Computed values

compound & space group & case & theory & remark & result & experimental value \\
\hline
CsScS2 & P6_3/mmc, hexagonal & at 3 GPa & PBEsol & - & static relative permittivity 14 & - \\
Ge3Se2Te & C2/c & - & r²SCAN & - & mass density 5.840 g cm⁻³; average nearest-neighbor distance ⟨d_NN⟩ 2.771 angstrom; cell length a 6.999 angstrom; b lattice parameter 12.32 angstrom; c-axis length 7.048 angstrom; lattice parameter β (conventional cell) 109.6 deg & - \\
Al3P2As & C222, orthorhombic & - & r²SCAN0 & - & calculated minimum vertical band gap 3.014 eV & - \\
Ba3Ti2Se6 & I4/mmm & - & r²SCAN & doubtful & formation energy -1.9 eV atom⁻¹ & - \\
Cu2Ga2STe3 & C2 & -1% biaxial strain in the (001) plane & PET-MAD-S 1.6 (machine-learned potential) & without LO-TO splitting & ω_max(Γ) 300 cm^-1 & - \\
Mn2Bi & P4/nmm, tetragonal & - & HSE06 & not the ground state & incompressibility 53 GPa & - \\
Y4Te3S4 & C2/m, monoclinic & - & DD-RSH-CAM & - & calculated band gap E_g 2.3 eV & - \\
Mg2LaAg & F-43m, cubic & - & MS2 & - & average volume per atom 24 Å³/atom & - \\
ZnSiN2 & R-3m, rhombohedral & - & PET-MAD-S 1.6 (machine-learned potential) & without LO-TO splitting & ω_max(Γ) 793 cm^-1 & - \\
NbAg & P4/nmm & - & HSE06 & - & formation energy 0.1 eV atom⁻¹ & - \\
LiSH & Ama2, orthorhombic & - & HSE06 & - & calculated band gap E_g 4.7 eV & - \\
alpha-SnSe & Pnma & +1.6% uniaxial strain along [100], other dimensions held & rVV10 & without LO-TO splitting & ω_max(Γ) 171 cm^-1 & - \\
GaB7N8 & P3m1 & - & PBEsol & - & directionally averaged lattice thermal conductivity κ_L at 300 K 135.1 W/mK; κ_lat ⊥ c at 300 K 129.4 W/mK; κ_L,c(300 K) 146.6 W/mK; isotropic average of the lattice thermal conductivity tensor at 300 K in the absence of isotopic disorder 157.8 W/mK & - \\
MoVN & P3m1, trigonal & - & r²SCAN+SOC & - & density of states within about 0.2 eV of the Fermi energy 0.699 states/eV per atom; mean carrier speed at the Fermi energy 4.729 10⁵ m/s & - \\
Au2In2Sb & P-3m1, trigonal & - & HSE06 & doubtful & density of states within about 0.2 eV of the Fermi energy 0.360 states/eV per atom & - \\
Ta2MoNi & P4/mmm, tetragonal & - & vdW-DF3-opt1 & - & average volume per atom 15 Å³/atom & - \\
Cu6Zn2N & Fm-3m, cubic & - & r²SCAN & - & electron-phonon interaction constant lambda 0.780; electronic mean free path at T = 300 K 2.913 nm & - \\
Na2SeI4 & I4/mmm, tetragonal & - & SevenNet-0 (machine-learned potential) & without LO-TO splitting & ω_max(Γ) 140 cm^-1 & - \\
SrGeAs2O8 & C2/m & - & PBEsol & - & calculated minimum vertical band gap 2.998 eV & - \\
Ba2Mg3In & R-3m, rhombohedral & - & r²SCAN+SOC & - & density of states within about 0.2 eV of the Fermi energy 0.801 states/eV per atom & - \\
1T-TaSe2 & P-3m1, trigonal & uniaxially strained by +0.8% along [11-20] & r²SCAN+D3(BJ) & - & density of states within about 0.2 eV of the Fermi energy 0.525 states/eV per atom; mean carrier speed at the Fermi energy 5.174 10⁵ m/s; strain energy 0.655 meV per atom; uniaxial stress (+ tensile, − compressive) 1.061 GPa & - \\
Cu6AsN & Fm-3m & - & r²SCAN & - & formation energy 0.4 eV atom⁻¹ & - \\
CaAl2SiGeO8 & P3, trigonal & - & r²SCAN & - & mass density 3.115 g cm⁻³; average nearest-neighbor distance ⟨d_NN⟩ 1.736 angstrom; cell length a 5.173 angstrom; c-axis length 7.425 angstrom; mean bond length at the Si site for 4-fold coordination 1.633 angstrom; mean bond length at the Ge site for 4-fold coordination 1.740 angstrom & - \\
B19 TiAu martensite & - & -2% biaxial strain parallel to (100) & PET-OMat-S (machine-learned potential) & - & average volume per atom 17 Å³/atom & unstrained TiAu (Pm-3m): volume = 17.23 Å³/atom (diffraction) \\
La3CuSnSe7 & P6_3, hexagonal & -2.4% biaxial strain parallel to (0001) & PBEsol & doubtful & static relative permittivity 18 & - \\
Cd2HfO4 & Cmmm & - & r²SCAN & - & average volume per atom 14 Å³/atom & - \\
orthorhombic Sb2S3 & - & - & PET-OMat-S+D3(BJ) (machine-learned potential) & - & average volume per atom 23 Å³/atom & volume = 24.25 Å³/atom (173 K, diffraction) \\
BaSrCa2Sb2 & I4mm & - & PBEsol & - & frequency of the highest optical mode at Γ in the computed cell 223.7 cm^-1; mixing enthalpy with respect to I4/mmm SrCaSb and I4/mmm BaCaSb 4.439 meV per atom & - \\
ordered Sc0.2Al0.4Ga0.4N & R3m, rhombohedral & - & PBEsol & - & average volume per atom 12 Å³/atom & - \\
ordered Hg0.5Cd0.5Se0.75Te0.25 & Pm, monoclinic & ε_biax = +1.5% in the (100) plane, all other strains zero & HSE06 & - & calculated minimum vertical band gap 0.276 eV & - \\
PdCuZnAl & F-43m, cubic & - & PBEsol & without LO-TO splitting & ω_max(Γ) 269 cm^-1 & - \\
NiPtPd8Bi2 & C2/m, monoclinic & - & PBEsol & - & formation energy -0.1 eV atom⁻¹ & - \\